1. Li2ZnSi in F-43m: B3PW91 calculated smallest direct gap 2.161 eV
2. cubic HfPdPb in F-43m: GGA-PBEsol energy of formation -0.48 eV/atom
3. tetragonal Au2AgZn in P4/mmm, at 3 GPa: r²SCAN lattice constant a 2.994 Å, density 14.58 g/cm³, mean distance to the nearest neighbour 2.730 Å, shortest distance from Ag to its first shell of neighbours 2.888 Å, change in volume -2.148 %
4. AgHg2GaTe4 in I-42m: HSE mean electron mass 0.04 m_e
5. FeB2 in P63/mmc: GGA-PBEsol (remark: without LO-TO splitting) top optical phonon 772 cm-1
6. orthorhombic Sr2PtP in Amm2: PET-OMat-S (machine-learned potential) (remark: without LO-TO splitting) top optical phonon 261 cm-1
7. triclinic PtAl7 in P-1: TM calculated band gap 0.00 eV
8. monoclinic Rb2ZrCl2Br4 in C2/m, -2% uniaxial strain along [010]: HSE calculated band gap 3.99 eV
9. rhombohedral Ca2AgO6I in R3, +3% uniaxial strain along [1-100]: HSE calculated smallest direct gap 2.909 eV
10. trigonal Hf2ZrVN4 in P3m1: MACE-MPA-0 (machine-learned potential) (remark: without LO-TO splitting) top optical phonon 584 cm-1
11. orthorhombic InGa2AlSbAs3 in Amm2: r²SCAN highest zone-centre vibration of the computed cell 323.6 cm⁻¹, energy of mixing from InGa2AlSb4 and InGa2AlAs4 in the Amm2 structure 46.83 meV/atom
12. hexagonal BaMgAg in P-6m2: HSE energy of formation -0.15 eV/atom
13. rhombohedral Ga3AlBP5 in R3m, -2.25% uniaxial strain along [11-20]: GFN1-xTB (tight binding) volume 20.0 Å³/atom
14. orthorhombic TaTiSi in Fmmm: HSE volume 15.6 Å³/atom
15. trigonal Zr4TiMoN6 in P3m1: GGA-PBEsol energy of formation -1.63 eV/atom
16. Zr2NbRuN4 in Pmm2: HSE density of states within about 0.2 eV of the Fermi level 0.422 states/eV per atom
17. tetragonal Fe3Co4Ge in P4/mmm, at 4 GPa: r²SCAN+rVV10 density of states within about 0.2 eV of the Fermi level 0.291 states/eV per atom, spin polarisation near the Fermi level 4.60 %, largest spin moment on one atom 3.135 μB
18. orthorhombic Cu2SnTe3 in Imm2, at 1.5 GPa: SCAN density of states within about 0.2 eV of the Fermi level 0.097 states/eV per atom
19. Ba3MgCd2O6 in C2: vdW-DF-cx (remark: doubtful: it includes the strain energy of another functional's geometry) energy of formation -2.20 eV/atom
20. triclinic Mn3V2O8 (manganese orthovanadate) in P-1, on the lattice of Zn3V2O8: vdW-DF-cx largest spin moment on one atom 4.375 μB; vs observed: unstrained Mn3V2O8 (Cmce): ordered moment 4 μB (for Mn, 3.04 K, neutron powder diffraction)
21. orthorhombic K2PtS2 in Immm, +3% biaxial strain in the (010) plane, other dimensions held: r²SCAN (remark: without LO-TO splitting) top optical phonon 339 cm-1
22. cubic ZrAuIn in F-43m: GGA-PBEsol (remark: without LO-TO splitting) top optical phonon 177 cm-1
23. orthorhombic SrCu2O4 in Pmna: DD-r²SCANH calculated smallest direct gap 2.626 eV
24. tetragonal MgBeSi2As4 in I-4: PET-OMAD-S (machine-learned potential) shear modulus (Hill average) 36.68 GPa, Young's modulus (Hill average) 93.39 GPa, highest zone-centre vibration of the computed cell 489.1 cm⁻¹, energy of mixing from MgSiAs2 and BeSiAs2 in the I-42d structure 40.10 meV/atom, Poisson's ratio (Hill average) 0.273, longitudinal speed of sound in a polycrystal 5.535 km/s
25. rhombohedral HfZrSnS6 in R3: r²SCAN+D3(BJ) lowest optical phonon at the zone centre (negative if imaginary) 47.64 cm⁻¹
26. trigonal MnCdZnO3 in P-3m1: SevenNet-l3i5 (machine-learned potential) (remark: not the ground state) elastic constant C44 44.30 GPa, Poisson's ratio (Hill average) 0.361, longitudinal speed of sound in a polycrystal 5.500 km/s, transverse speed of sound in a polycrystal 2.567 km/s, elastic Debye temperature 378.8 K
27. tetragonal MgSe (magnesium selenide) in P42/mnm: PBEsol+D4 (remark: doubtful: the cell's symmetry or starting geometry may have kept it from a lower structure) volume 26.8 Å³/atom
28. monoclinic RbAsS2 in Cc, -1% biaxial strain in the (010) plane: LDA volume 28.6 Å³/atom
29. monoclinic MnFePt2Ni8 in C2/m: PET-OMat-S (machine-learned potential) transverse speed of sound in a polycrystal 2.842 km/s, elastic Debye temperature 410.2 K
30. cubic GeC2N4 in Pn-3m, on the lattice of SiC2N4: HSE (remark: without LO-TO splitting) top optical phonon 2686 cm-1
31. Pd4Cu in Fmmm: PET-OMAD-S (machine-learned potential) volume 13.9 Å³/atom
32. RbAgSnCl6 in P312: GGA-PBEsol (remark: without LO-TO splitting) top optical phonon 288 cm-1